Simulation summary

Calculations on rhombohedral Pb3ZnS3Se [R3m] with BEEF-vdW (remark: doubtful: it includes the strain energy of another functional's geometry) yield a formation energy of -0.51 eV per atom.
Calculations on Sc6MnTeSe [P-62m] with MACE-MPA-0 (machine-learned potential) yield a formation energy of -0.68 eV per atom.
With MACE-MPA-0 (machine-learned potential), we obtain for B20 CrGe a formation energy of 0.01 eV per atom.
Experimentally, InSe (R3m) has a formation enthalpy of -118 kJ/mol, or -0.6114 eV/atom (powder, 298 K, standard enthalpy from Barin's thermochemical tables). Calculations on β-InSe [P63/mmc] (started as P63/mmc) with vdW-DF3-opt2 yield a formation energy of -0.48 eV per atom.
Calculations on trigonal VW3Se5Te3 [P3m1] with r²SCAN+rVV10 yield a formation energy of -0.28 eV per atom.
Calculations on monoclinic Mg2Sn2P3As [C2] with HSE06 yield a formation energy of -0.39 eV per atom.
Calculations on tetragonal MoNi4 [I4/m] with HSE06 yield a formation energy of 0.10 eV per atom.
With optB88-vdW, we obtain for Hf2ZrSn2Te10 [P-3m1] (remark: doubtful: it includes the strain energy of another functional's geometry) a formation energy of -0.56 eV per atom.
With PBEsol, we obtain for monoclinic Ni3Cu7 [C2/m] a formation energy of 0.02 eV per atom.
Calculations on hexagonal PtRe2Se2Te4 [P-6m2] with PET-OMat-S (machine-learned potential) (remark: doubtful: it includes the strain energy of another functional's geometry) yield a formation energy of 0.12 eV per atom.
Calculations on monoclinic Ca2Pd2TeSeO12 [C2] with r2SCAN yield a formation energy of -1.41 eV per atom.
With r2SCAN, we obtain for RaCaScBiO6 [F-43m] a formation energy of -2.56 eV per atom.
Calculations on tetragonal BaSr2CdSb2O [I4mm] with r2SCAN yield a formation energy of -1.43 eV per atom.
With r2SCAN, we obtain for monoclinic Rb2Ge2Se5 [P2_1/c] a formation energy of -0.83 eV per atom.
Calculations on monoclinic SnSi3S8 [C2] with MACE-MPA-0 (machine-learned potential) yield a formation energy of -0.57 eV per atom.
Calculations on SnMo3Se2Te6 [P3m1] with revTPSS (remark: doubtful: it includes the strain energy of another functional's geometry) yield a formation energy of -0.28 eV per atom.
Calculations on rhombohedral ScZrP2 [R-3m] with LDA yield a formation energy of -1.57 eV per atom.
Calculations on trigonal KRhAu3C6N6 [P312] with r2SCAN yield a formation energy of 0.16 eV per atom.
Calculations on hexagonal Ta2Mn3Au [P6_3/mmc] with r2SCAN yield a formation energy of 0.11 eV per atom.
Calculations on trigonal ScAlSi2 [P-3m1] with r2SCAN yield a formation energy of -0.37 eV per atom.
Calculations on Hf3ZrS7Se [P3m1] with r²SCAN+D3(BJ) yield a formation energy of -1.85 eV per atom.
Calculations on cubic Cs2LiAlH6 [Fm-3m] with PBEsol yield a formation energy of -0.27 eV per atom.
Calculations on VHfS4 [I-4] (spins ferromagnetic) with r2SCAN (remark: doubtful: it includes the strain energy of another functional's geometry) yield a formation energy of -1.09 eV per atom.
With vdW-DF-C09, we obtain for TiNi2Sb [Fm-3m] (remark: doubtful: it includes the strain energy of another functional's geometry) a formation energy of -0.33 eV per atom.
With PBEsol, we obtain for PbZnSe2 [P4/mmm] a formation energy of -0.31 eV per atom.
With PBEsol, we obtain for tetragonal Nb2Ge [I4/mmm] a formation energy of -0.32 eV per atom.
Calculations on MnNi5Al4 [P4/mmm] with LDA (remark: doubtful: it includes the strain energy of another functional's geometry) yield a formation energy of -0.51 eV per atom.
With PET-OMat-S (machine-learned potential), we obtain for orthorhombic Pb2SSe [Pmn2_1] a formation energy of -0.55 eV per atom.
With PBEsol, we obtain for tetragonal CaLaFe4Si4 [P4/mmm] a formation energy of -0.59 eV per atom.
Calculations on Be2CdZnSe4 [I-42m] with vdW-DF2 yield a formation energy of -0.70 eV per atom.
Calculations on TaNi3Si5 [Imm2] with PBEsol yield a formation energy of -0.39 eV per atom.
Calculations on orthorhombic SrLaAgSTe2 [Cmcm] with BLYP (remark: doubtful: it includes the strain energy of another functional's geometry) yield a formation energy of -1.46 eV per atom.